First-principles data

* RuCoNi2Si8 (No. 166), pressurized to 9 GPa: HISS V/N 12 Å³ per atom
* IrNi7Ge4 (P-3m1): PBEsol V/N 12 Å³ per atom
* CaMgSb (No. 139): r²SCAN V/N 27 Å³ per atom
* B2PAs (No. 156), under biaxial strain of -2.4% in the (0001) plane: GFN1-xTB (tight binding) V/N 12 Å³ per atom
* Y2ZrO2 (No. 139): LDA V/N 20 Å³ per atom
* IrSe2 (iridium diselenide) (No. 136): PBEsol V/N 20 Å³ per atom [measured: IrSe2 (Pnma): volume = 19.35 Å³/atom (diffraction)]
* Ni2Co3Ru5 (No. 38), Amm2 ordering, 60% unlike pairs: PBEsol V/N 12 Å³ per atom
* Rb4K8SbAsBi2 (No. 44): PBEsol V/N 44 Å³ per atom
* Mo2NiPt (No. 25), pressurized to 2 GPa: PBEsol V/N 14 Å³ per atom
* WCo7 (No. 225): EAM (force field) V/N 12 Å³ per atom
* Au6Ag5 (No. 71): r²SCAN V/N 18 Å³ per atom
* C15Bi2O15W3 (No. 2), pressurized to 1.5 GPa: rVV10 V/N 16 Å³ per atom [measured: C15Bi2O15W3 (P-1) at ambient pressure: volume = 17.61 Å³/atom (diffraction)]